DFT results

Crystal & Space group & Case & Theory & Remark & Result & expt. \\
\hline
SnTiO$_{4}$ & No. 216 & - & MACE-MPA-0 (machine-learned potential) & - & volume 27.4 Å³ per atom & - \\
ordered Ga$_{0.5}$Al$_{0.5}$N & No. 156 & - & PBE & - & density 4.624 g/cm³; mean distance to the nearest neighbour 1.925 Å; lattice constant a 3.173 Å; lattice constant c 10.28 Å; mean distance from the N site to its 4 nearest neighbours 1.938 Å & - \\
MoZrCN & No. 123 & - & PET-OMAD-S (machine-learned potential) & - & lowest optical phonon at the zone centre (negative if imaginary) 61.48 cm⁻¹ & - \\
Ti$_{3}$NiSi$_{8}$ & No. 221 & - & BLYP & - & density of states within about 0.4 eV of the Fermi level 0.666 states/eV per atom & - \\
Pt$_{2}$S$_{2}$SeTe & No. 156 & - & LDA & - & volume 19.5 Å³ per atom & - \\
Li$_{3}$Ga & No. 225 & - & PBEsol & doubtful & volume 15.5 Å³ per atom & - \\
WMoS$_{3}$Se & No. 156 & +1.6% biaxial strain in the (0001) plane & GFN1-xTB (tight binding) & - & calculated band gap 0.00 eV & - \\
Ge2SSe & Pmn21 & - & PBEsol & - & calculated smallest direct gap 1.078 eV & Ge2SSe (alloy, Pnma): smallest direct gap 1.38 eV (polarised absorption and photoreflectance) \\
PbF$_{2}$ & No. 225 & - & PBEsol & doubtful & hole mass (harmonic mean over directions) 4.787 m_e & - \\
CdGe$_{2}$I$_{6}$ & No. 164 & +1.5% shear strain between [11-20] and [1-100] & LDA & - & calculated band gap 1.72 eV & - \\
GaAl$_{3}$PSb$_{3}$ & No. 8 & - & PBE & - & calculated smallest direct gap 0.340 eV & - \\
Bi$_{2}$O$_{5}$ & No. 65 & - & MACE-MPA-0 (machine-learned potential) & - & lowest optical phonon at the zone centre (negative if imaginary) -76.68 cm⁻¹ & - \\
Mn$_{4}$HgPb & No. 187 & - & PBEsol & - & density of states within about 0.2 eV of the Fermi level 0.895 states/eV per atom; spin polarisation near the Fermi level 16.19 %; largest spin moment on one atom 3.414 μB & - \\
Ge$_{2}$Bi$_{2}$Te$_{5}$ & No. 8 & -1.6% biaxial strain in the (001) plane & PBEsol & - & longest distance from Ge to its first shell of neighbours 3.259 Å; strain normal to the (001) plane 0.827 % & - \\
La$_{2}$PtAu & No. 38 & +3.6% shear strain between [010] and [100] & PET-MAD-S 1.6 (machine-learned potential) & - & energy relative to the unstrained cell 2.959 meV/atom; shear stress 0.945 GPa & - \\
51R-SiC & - & - & Vashishta (force field) & - & volume 10.3 Å³ per atom & volume 10.34 Å³/atom (51-layer polytype, diffraction) \\
Ga$_{3}$N$_{2}$As & No. 156 & - & rVV10 & - & density of states within about 0.2 eV of the Fermi level 0.130 states/eV per atom & - \\
chalcopyrite MgSiN$_{2}$ & No. 122 & -0.5% uniaxial strain along [001] & PBEsol & - & volume 10.6 Å³ per atom & - \\
MgCd$_{5}$S$_{3}$Se$_{3}$ & No. 156 & - & SevenNet-0 (machine-learned potential) & - & shear modulus (Hill average) 14.68 GPa; Young's modulus (Hill average) 39.94 GPa; elastic constant C11 67.39 GPa; elastic constant C12 39.74 GPa; elastic constant C13 34.13 GPa; elastic constant C33 76.83 GPa & - \\
β-NiAl & - & - & PBE & without LO-TO splitting & highest zone-center phonon frequency 290 cm⁻¹ & - \\
MgAl2O4 & Cmcm & - & rigid-ion Morse (force field) & - & volume 8.5 Å³ per atom & MgAl2O4 (Fd-3m): volume 9.87 Å³/atom (diffraction) \\
Ta$_{2}$O$_{5}$ & No. 65 & +2% uniaxial strain along [010] & PBEsol & - & volume 13.7 Å³ per atom & unstrained Ta2O5 (Pmmm): volume 12.73 Å³/atom (diffraction) \\
CsYTi2O6 & P4/mmm & on the lattice of CsLaTi2O6 & PBE & - & calculated smallest direct gap 1.684 eV & - \\
Zn$_{3}$InGaO$_{6}$ & No. 160 & - & MACE-MPA-0 (machine-learned potential) & - & volume 12.3 Å³ per atom & - \\